Calculated properties

formula  space group  system  functional  remark  result  measured
yttrium rhenium carbide Y2ReC2  Pnma, orthorhombic  -  r2SCAN  -  density 7.75 g/cm³; energy above competing phases -52 meV/atom; cohesive energy 6.72 eV/atom; states at Fermi level 0.38 per eV per atom  -
Ba-Zn compound Ba4Zn  I4/mmm, tetragonal  (001) slab  r2SCAN  on the first side of (001), nearest to Ba  barrier to splitting gaseous H2 in r2SCAN 0.095 eV  -
ZnAlSbTe  R3m, rhombohedral  -  a fit to the RPA's screening (on r2SCAN's bands)  -  inverse range of the screening 1.15 Å⁻¹  -
Nd3Ir  Pnma  (011) surface  r2SCAN  -  work function 2.72 eV  -
wolframite-type scandium niobate  P2/c, monoclinic  neutral V(Sc)  r2SCAN  -  change of the net moment by a vacancy 1 μB  -
nickel gallium arsenide Ni8GaAs2  Immm, orthorhombic  -  r2SCAN+rVV10  -  bulk modulus 198 GPa  -
NaGeP  P6_3mc, hexagonal  -  r2SCAN+rVV10  -  volume 21.2 Å³ per atom  -
Ag4NiIr3(SO4)8  P-1  -  r2SCANh  -  formation energy -1.17 eV per atom  -
barium uranium oxide Ba7U7O24  P1, triclinic  -  r2SCAN+U  -  mass that the first step gives off as O2 1.6 %  -
Ti3ON3  I-43m, cubic  -  r2SCAN  -  bulk modulus 176 GPa  -
(130) Ti4SiN2 surface  Cmcm, orthorhombic  -  RPBE  -  adsorption energy of O by RPBE -2.469 eV  -
zinc telluride (ZnTe)  -  neutral V(Zn)  r2SCAN+rVV10  -  change of the net moment by a vacancy 0.00 μB  -
Ba-Mg-Tl compound Ba3MgTl  Pmc2_1, orthorhombic  -  r2SCAN+rVV10  -  formation energy -0.22 eV per atom  -
C6H4B2N2SeCl6  C2/c  -  r2SCAN+rVV10  -  formation energy -0.44 eV per atom  -
magnesium titanium oxide Mg2Ti3O8  P6_3mc, hexagonal  neutral V(O), oxygen chemical potential at its upper limit  r2SCAN  -  formation energy 5.41 eV  -
InGeSe3  P-31m  -  r2SCAN+rVV10  -  elongation of the equilibrium shape 1; flatness of the equilibrium shape 3.3; share of the equilibrium shape on its main form of face 56 %; mean surface energy of the equilibrium shape 0.28 J/m²; formation energy of a 5 nm particle -0.442 eV per atom; sphericity of the equilibrium shape 0.75  -
zinc-blende AlP  F-43m  -  B3LYP  -  calculated band gap 2.99 eV  band gap = 2.45 eV (300 K)
neodymium nickel oxide NdNiO2  P4/mmm, tetragonal  neutral V(O)  r2SCAN  4f moments left out  change of the net moment by a vacancy 0.00 μB  -
yttrium indium germanide Y2InGe2  P4/mbm, tetragonal  -  r2SCAN  -  volume 22.8 Å³ per atom  -
RbKMnCl4  P21/m  -  r2SCAN+U+rVV10  the magnetic order is undecided  magnetic moment 0.00 μB per atom  -
Ba3Al2N4  Pnna  -  r2SCAN+rVV10  -  magnetic moment 0.00 μB per atom  -
Heusler Co2FeGa  -  -  r2SCAN  -  volume 11.4 Å³ per atom  volume = 11.80 Å³/atom (diffraction)
magnesium mercury telluride Mg2HgTe3  Cc, monoclinic  -  DD-RSH-CAM with spin-orbit coupling  -  calculated band gap 2.21 eV  -
RaZrO3  Pm-3m  -  r2SCAN  -  bulk modulus 160 GPa  -
Sb8Se3S9  P-1, triclinic  H(i)  r2SCAN+rVV10, against HSE06's band edges  -  defect's deepest level, from the nearer band edge 0.52 eV; defect's donor level, below the conduction-band bottom 0.52 eV; defect's acceptor level, above the valence-band top 1.16 eV; formation energy of interstitial H⁺ at the valence-band top -0.03 eV  -
Ni-Pd-Al compound NiPdAl2  P4/mmm, tetragonal  -  r2SCAN  -  bulk modulus 174 GPa  -
hexavanadium tridecaoxide (V6O13)  C2/m, monoclinic  -  HSE06  -  formation energy -2.48 eV per atom  formation enthalpy = -4455 kJ/mol
CuAlTeS  I212121  -  r2SCAN+rVV10  -  calculated least direct gap 1.15 eV  -
HfTa3C2  P-3m1  -  r2SCAN  -  density 14.52 g/cm³; energy above competing phases 82 meV/atom; cohesive energy 8.22 eV/atom; states at Fermi level 0.41 per eV per atom  -
In4As3P  Pmm2, orthorhombic  Na(i)  the study of a defect (r2SCAN+rVV10, against HSE06's band edges)  -  defect's formation energy in mid-gap, under the growth that favours it 0.19 eV; interstitial's formation energy in mid-gap, from its element -0.51 eV  -
Zr-Ti-Ir compound ZrTiIr  Pnma, orthorhombic  (112) slab  r2SCAN  -  work function 3.98 eV  -
Cd32AlSe8S24  Cm, monoclinic  spin polarization neglected  r2SCAN+rVV10  -  density 4.99 g/cm³; cohesive energy 2.90 eV/atom; states at Fermi level 0.043 per eV per atom  -